Task: estimate the r²SCAN+rVV10 result for PrLuSe3 in Pnma.
Answer: shear modulus G 31 GPa and E 79 GPa

Task: estimate the an optimally tuned hybrid with spin-orbit coupling result for LaCuOSe in P4/nmm.
Answer: calculated band gap 2.98 eV
When it is measured, the band gap is 2.8 eV (powder, diffuse reflectance absorption edge).

Q: What does DD-r²SCANH with spin-orbit coupling give for Zn4SeS3 in I-42m?
A: The smallest vertical gap relative to the band gap Eg, both from DD-r2SCANH is 0.00 eV.

Q: What does r2SCAN give for Sr3CuGa2 in C2/c?
A: The volume per atom is 30.1 A^3/atom.

Q: What does HSE06 give for Al2Ge2O7 in C2/c?
A: The calculated band gap is 5.62 eV.

Q: What does PBEsol give for a (20-1)-oriented surface of UCo3Si2 in C2/m?
A: The surface energy is 2.51 J m-2.

Task: estimate the r2SCAN result for a dilute Al solute in HfRhSi in Pnma.
Answer: enthalpy of solution of Al -0.54 eV, solution energy of Al at the solubility limit 0.28 eV and V(cell with one Al solute) − V(pristine cell) 3.2 Å3

Q: What does r²SCAN+rVV10 give for VSe5 in Cmcm?
A: The volume per atom is 23.9 A^3/atom.

Task: estimate the r2SCAN result for L12 ScRh3.
Answer: E_f -0.65 eV atom⁻¹
Experimentally, it has a formation enthalpy of -206.8 kJ/mol (powder, direct synthesis calorimetry).

Q: What does HSE06 give for Ba2PO3N in Pnma?
A: The calculated band gap is 4.94 eV.

Q: What does r2SCAN give for Ag2CdGeTe2Se2 in C2?
A: The E_f is -0.28 eV atom⁻¹.

Task: estimate the the study of adsorption in HSE06+D4 (starting from r²SCAN's structures) result for a (01-11)-oriented surface of InGaTe in P3m1 (remark: on one of two sides that nearly tie).
Answer: E_ads of CO (HSE06+D4) -0.15 eV

Q: What does r2SCAN give for V5Se8 in C2/m?
A: The E_f is -0.98 eV atom⁻¹.

Task: estimate the r2SCAN result for Sn5Se7 in P21/m.
Answer: optical dielectric constant calculated with r2SCAN 7.82

Task: estimate the r2SCAN result for a (100)-oriented surface of CaAgF4 in I4/mcm.
Answer: surface energy 0.57 J m-2

Q: What does HSE06 give for KTl7S8O24F8 in Cm?
A: The volume per atom is 17.4 A^3/atom.

Q: What does r²SCAN+rVV10 give for a (10-12)-oriented surface of alpha-Sc?
A: The surface energy is 1.44 J m-2.

Q: What does r²SCAN+rVV10 give for HfZr2N2H in P-3m1?
A: The shear modulus G is 81 GPa and the E is 215 GPa.

Q: What does r2SCAN give for the (211) surface of Nb6IrAu in Pm-3?
A: The E_vac − EF is 3.97 eV.

Q: What does r2SCAN give for FeCo3 in Pm-3m?
A: The shear modulus G is 68 GPa and the E is 182 GPa.

Q: What does r2SCAN give for the (11-22) surface of hcp Hf in P63/mmc?
A: The surface energy is 2.17 J m-2.

Q: What does r²SCAN, against HSE06's band edges give for a substitutional In impurity at the Na site in NaB3 in P4/mbm?
A: The position of the defect's donor level below E_CBM is 1.23 eV and the depth of the defect's deepest level from the nearer band edge is 0.32 eV.

Q: What does r2SCAN give for hexagonal ZrO?
A: The volumetric mass density is 6.92 g/cm^3, the E_compound − E_competing phases is -42 meV/atom, the cohesive energy of the solid is 7.17 eV atom⁻¹ and the D(EF) is 0.02 per eV per atom.

Q: What does HSE06 give for NaMgAs in P4/nmm?
A: The calculated band gap is 1.78 eV.